{"compound": "wurtzite MgTe", "space_group": "P63mc", "system": "+0.75% biaxial strain in the (0001) plane", "method": "MACE-MPA-0+D3(BJ) (machine-learned potential)", "remark": "without LO-TO splitting", "highest zone-center phonon frequency [cm⁻¹]": 250}
{"compound": "hexagonal AgLiO", "space_group": "#194", "method": "SCAN", "volume [Å³ per atom]": 11.2}
{"compound": "orthorhombic HfTa3O8", "space_group": "#47", "system": "-4.5% axial strain along [010] at fixed cross-section", "method": "GGA-PBE", "density of states within about 0.4 eV of the Fermi level [states/eV per atom]": 0.377}
{"compound": "hexagonal WMoS4", "space_group": "#187", "system": "under biaxial strain of +2% in the (0001) plane, other dimensions fixed", "experiment": "unstrained WMoS4 (alloy, P63/mmc): smallest direct gap = 1.85 eV (photoluminescence)", "method": "TPSS", "calculated smallest direct gap [eV]": 1.324}
{"compound": "tetragonal TiNbRu4Al2", "space_group": "#123", "method": "r²SCAN", "lattice constant a [Å]": 4.316, "lattice constant c [Å]": 6.108, "density [g/cm³]": 8.741, "mean distance to the nearest neighbour [Å]": 2.640, "shortest distance from Al to its first shell of neighbours [Å]": 2.636, "longest distance from Al to its first shell of neighbours [Å]": 2.652}
{"compound": "Ni4GeSi3", "space_group": "P21", "method": "SCAN", "remark": "doubtful: it includes the strain energy of another functional's geometry", "formation energy [eV per atom]": -0.47}
{"compound": "orthorhombic In4N3Sb", "space_group": "#25", "method": "r²SCAN", "density [g/cm³]": 6.750, "mean distance to the nearest neighbour [Å]": 2.267, "lattice constant a [Å]": 3.557, "lattice constant b [Å]": 7.960, "lattice constant c [Å]": 5.412, "mean distance from the Sb site to its 4 nearest neighbours [Å]": 2.840}
{"compound": "monoclinic LiBi8InTe14", "space_group": "#10", "system": "[010] axis strained uniaxially by -3%", "method": "PBE+D3(BJ)", "lattice constant a [Å]": 7.584, "lattice constant b [Å]": 4.244, "lattice constant c [Å]": 23.76, "density [g/cm³]": 7.774, "mean distance to the nearest neighbour [Å]": 3.033, "shortest distance from Bi to its first shell of neighbours [Å]": 3.010}
{"compound": "monoclinic InGaO3", "space_group": "#8", "system": "+2% axial strain along [010] at fixed cross-section", "method": "GGA-PBE", "mean electron effective mass [electron masses]": 0.17}
{"compound": "monoclinic Sn5S3Se7", "space_group": "#8", "method": "PBE+D3(BJ)", "calculated smallest direct gap [eV]": 0.649}
{"compound": "tetragonal KLiTe", "space_group": "#129", "system": "-1.5% (001) biaxial strain", "method": "DFT-LDA", "energy relative to the unstrained cell [meV/atom]": 1.981, "mean in-plane stress, positive in tension [GPa]": -0.665}
{"compound": "monoclinic Sc2Y3B3N8", "space_group": "#6", "method": "HSE", "calculated band gap [eV]": 1.56}
{"compound": "tetragonal Sr2RuTiO6", "space_group": "#123", "system": "+0.8% (001) biaxial strain", "method": "MACE-MPA-0 (machine-learned potential)", "energy relative to the unstrained cell [meV/atom]": 1.332, "mean in-plane stress, positive in tension [GPa]": 2.088}
{"compound": "cubic MnCo2", "space_group": "#227", "method": "WC", "density of states within about 0.2 eV of the Fermi level [states/eV per atom]": 1.145, "spin polarisation near the Fermi level [%]": -49.02, "largest spin moment on one atom [μB]": 3.396}
{"compound": "ZnIn2HfO6", "space_group": "P-6m2", "method": "SevenNet-l3i5 (machine-learned potential)", "remark": "without LO-TO splitting", "highest zone-center phonon frequency [cm⁻¹]": 684}
{"compound": "BiSb3SeTe5", "space_group": "Cm", "method": "HSE", "remark": "doubtful: the step to a band edge, which was taken from another method's bands, may not hold here", "calculated band gap [eV]": 0.00}